Calculated properties

We ran optB88-vdW on CrSbBi in C2/m (on the lattice of MoSbBi) and found that its calculated band gap is 0.00 eV.
When V2NiAs in P21/m is calculated with DFT (PBEsol), the volume is 13.0 Å3/atom.
We ran PET-OMAD-S (machine-learned potential) on Mo3Cu in Pm-3n (remark: without LO-TO splitting) and found that its maximum zone-center phonon frequency (no LO-TO splitting) is 251 cm-1.
We ran HSE06+D3(BJ) on C14H12N2O4 in P-1 and found that its calculated lowest direct bandgap is 4.046 eV.
When InGaAs2 in P3m1 is calculated with DFT-LDA, the volume is 24.7 Å3/atom.
When BaAuAg in C2/m is calculated with SevenNet-l3i5 (machine-learned potential), the lowest zone-centre optic mode frequency (negative when imaginary) is 23.41 cm-1.
When GeSiC2 in R3m (at 3 GPa) is calculated with TASK, the density of states within about 0.2 eV of the Fermi energy is 0.153 states/eV per atom.
When Fe4SiGe3 in Im-3m is calculated with DFT (PBEsol) (remark: doubtful), the density of states within about 0.2 eV of the Fermi energy is 0.398 states/eV per atom.
When Ag2Al2GeO6 in C2/m is calculated with DFT-LDA, the calculated band gap is 1.08 eV.
We ran DFT (PBEsol) on AgCu2S2O10 in C2/m (at 5 GPa) and found that its calculated band gap is 0.00 eV.
We ran r2SCAN+rVV10 on ZrTi3Se8 in R-3m and found that its density of states within about 0.4 eV of the Fermi energy is 0.218 states/eV per atom.
We ran PET-MAD-S 1.6+D3(BJ) (machine-learned potential) on LiGaS2 in I-42d (remark: without LO-TO splitting) and found that its maximum zone-center phonon frequency (no LO-TO splitting) is 396 cm-1.
We ran r2SCAN+rVV10 on Sr4ZnCdSi4O2S12 in P-4 and found that its electron effective mass is 0.41 mₑ.
When BaGeTeO6 in P-6c2 is calculated with DFT (PBEsol), the electron effective mass is 0.50 mₑ.
When CuBSSe in Cc is calculated with r2SCAN meta-GGA, the volume is 15.4 Å3/atom.
When CaZrSe3 in Pnma is calculated with GLLB-SC, the calculated lowest direct bandgap is 1.104 eV.
When N-Nb2O5 (+3% biaxial strain in the (100) plane, other dimensions held) is calculated with HSE06 hybrid DFT, the electron effective mass is 0.73 mₑ. In experiments on Nb2O5 (α), the electron mass is 4 m_e (oxygen-deficient, n-type, Seebeck effect).
We ran DFT (PBEsol) on Tl3PoF in Pm-3m (remark: without LO-TO splitting) and found that its maximum zone-center phonon frequency (no LO-TO splitting) is 140 cm-1.
When Nb2Ru in P-3m1 is calculated with DFT (PBEsol), the volume is 16.0 Å3/atom.
We ran DFT (PBEsol) on Ag3VSSe3 in R3m and found that its volume is 26.8 Å3/atom.
When CaMgCd2Al2 in P-3m1 is calculated with HSE06 hybrid DFT (remark: doubtful: it includes the strain energy of another functional's geometry), the heat of formation is -0.13 eV/atom.
When Hf4Nb3C6 in R-3m is calculated with SOGGA11, the volume is 14.0 Å3/atom.
When Ba2UZnO6 in Fm-3m is calculated with DFT (PBEsol) (remark: without LO-TO splitting), the maximum zone-center phonon frequency (no LO-TO splitting) is 739 cm-1. As measured, it has a highest zone-centre phonon of 762 cm⁻¹ (powder, Raman).
We ran PET-MAD-S 1.6 (machine-learned potential) on CuGa2Te4 in P-42m and found that its Hill-averaged shear modulus GH is 18.07 GPa, its VRH Young's modulus is 46.60 GPa, its elastic modulus C11 is 54.16 GPa, its elastic modulus C12 is 30.61 GPa, its elastic modulus C13 is 28.59 GPa and its elastic modulus C33 is 48.89 GPa.
We ran r2SCAN meta-GGA on Mn5Fe2Pd7 in P4/mmm (on the lattice of Mn5Fe2Ni7) and found that its density of states within about 0.4 eV of the Fermi energy is 0.560 states/eV per atom, its DOS spin polarization near EF is -61.32 % and its largest atomic spin magnetic moment is 3.973 μ_B.
We ran BEEF-vdW on W3SeS in Cmcm (remark: doubtful) and found that its density of states within about 0.2 eV of the Fermi energy is 0.748 states/eV per atom.
When Pt4NiCu3 in P4/mmm (-1.5% uniaxial strain along [100]) is calculated with PBEsol+DMFT, the long-time d-shell moment in the paramagnet (maximum over sites) is 0.418 μ_B, the maximum instantaneous local moment of a d shell is 1.078 μ_B and the quasiparticle mass enhancement is 1.321.
We ran DFT (PBEsol) on Bi6TeO12 in R-3 and found that its volume is 15.2 Å3/atom.
When LaAu2Hg2 in I4/mmm is calculated with HSE06 hybrid DFT (remark: without LO-TO splitting), the maximum zone-center phonon frequency (no LO-TO splitting) is 148 cm-1.
We ran DFT (PBEsol) on TaMnCoAl in F-43m and found that its bulk modulus K is 229 GPa.
When Na2UF6 in P321 is calculated with PBEsol+SOC, the largest atomic spin magnetic moment is 1.566 μ_B and the maximum absolute site-resolved orbital moment m_orb is 2.876 μ_B.
When BiSbTe2O7 in C2/c is calculated with HSE06 hybrid DFT, the energy per atom referenced to the C2 atomic arrangement is 6.605 meV per atom.